DFT results

compound & space group & system & theory & remark & calculated smallest valence-to-conduction band gap at the same k-point [eV] & experimental value \\
\hline
protactinium diantimonide(100) & P4/nmm & 8.6 Å slab & r2SCAN & - & 0.253 & - \\
alpha-cristobalite silicon(IV) oxide & - & - & PBE+D3(BJ) & - & 5.616 & SiO2 (P42/mnm): optical gap = 8.75 eV (single crystal, 290 K, optical absorption threshold) \\
copper indium oxide(11-20) & R3m & 7.0 Å slab & r2SCAN & doubtful: the gap is so narrow that the bands may be crossed or inverted & 0.082 & - \\
CdSnSeTe(11-20) & R3m & 8.5 Å slab & LDA & - & 0.971 & - \\
WMoS$_{2}$Se$_{2}$ & Pm & 2D sheet, 1-layer & LDA & - & 1.606 & WMoS2Se2 (alloy, P63/mmc): optical gap = 1.74 eV (nanostructure, UV-Vis absorbance) \\
InAlN$_{2}$(010) & Pna2$_{1}$ & 10.0 Å slab & r2SCAN & - & 1.637 & Al0.5In0.5N (alloy, wurtzite, P63mc): optical gap = 2.56 eV (film, sputtered on sapphire, degenerate n-type 10^20-10^21 cm-3, Burstein-Moss shifted) \\
zirconium titanate(001) & P2/c & 10.2 Å slab & PBEsol & - & 2.287 & bulk ZrTiO4 (alloy, Pbcn): band gap = 3.65 eV (diffuse reflectance at room temperature) \\
ZrPtSe$_{4}$ & P2/m & 2D sheet, 2L & LDA & doubtful: the cells may differ in a second way, such as a distortion that only some of them made, so their differences needn't come from the stated change & 0.641 & - \\
CdHgZnS$_{3}$ & Cm & - & HSE06@PBE & - & 1.556 & - \\
rucklidgeite (PbBi2Te4) & R-3m & sheet, 1 layer & r²SCAN+rVV10 & - & 1.525 & - \\
wurtzite AlAs & P63mc & (10-10) surface, 3.5 Å film & HSE06@PBE & - & 3.290 & bulk AlAs (zinc blende, F-43m): smallest direct gap = 2.9 eV (photoresponse of surface barrier contact) \\
LaYO3 & P3m1 & (11-20) surface, 5.7 Å film & PBE0@PBE & - & 4.870 & - \\
wurtzite zinc(II) sulfide(10-10) & P6$_{3}$mc & 9.8 Å slab & HSE06@PBE & - & 3.514 & bulk ZnS (2H, P63mc): band gap = 3.91 eV (2 K, gap at Gamma) \\
MgSnO2 & P21/m & - & PBE & - & 2.337 & - \\
magnesium germanium nitride(11-20) & P3m1 & 8.1 Å slab & HSE06 & - & 1.906 & MgGeN2 (Pna21): band gap = 4.28 eV (film, optical transmittance) \\
Mo$_{3}$S$_{4}$Se$_{2}$ & Cm & 2D sheet, 2L & HSE06@PBE & - & 2.097 & - \\
alpha-vanadia(010) & - & 17.3 Å slab & r2SCAN & - & 1.758 & bulk V2O5 (Pmmn): smallest direct gap = 2.3 eV (powder, diffuse reflectance) \\
Al$_{2}$AsSb(11-20) & P3m1 & 10.4 Å slab & HSE06 & - & 1.976 & - \\
beta-trigermanium tetranitride(0001) & - & 7.7 Å slab & HSE06 & - & 1.977 & - \\
yttrium monoaluminate(11-20) & R-3c & 10.6 Å slab & RPBE & - & 4.092 & - \\
gallium monoarsenide & - & (10-10)-oriented film, film thickness ~10 Å & HSE06@PBE & - & 1.772 & - \\
GaAl$_{2}$As$_{3}$(100) & I-4m2 & 8.1 Å slab & HSE06@PBE & - & 2.196 & - \\
barium cerium oxide & Pnma & - & HSE06 & - & 4.154 & band gap = 3.2 eV (perovskite) \\
GaAl4P5 & I-4 & - & HSE06@PBE & - & 2.812 & - \\
Mg$_{4}$SiGe(11-20) & R-3m & 9.0 Å slab & HSE06@PBE & - & 0.891 & - \\
orthorhombic lanthanum gallium oxide(100) & Pnma & 11.0 Å slab & PBEsol & - & 2.763 & bulk LaGaO3 (Pnma): band gap = 4.4 eV \\
Li2ZrMoO6 & R-3 & - & HSE06@PBE & - & 4.257 & - \\
In2Ga2AlP5 & R3m & (11-20) surface, 7.9 Å film & PBEsol & - & 1.567 & - \\
Hf2ZrS4Se2 & C2/m & sheet, 1 layer & HSE06@PBE & - & 1.975 & - \\
PbFCl & P6$_{3}$/mmc & - & PBE & - & 3.557 & PbFCl (P4/nmm): band gap = 5.2 eV (single crystal, reflection spectroscopy) \\
Sr$_{2}$TiSnO$_{6}$(100) & I4/m & 11.3 Å slab & PBE0 & - & 4.974 & - \\
HfTiO4 & P-421m & - & HSE06 & - & 4.004 & - \\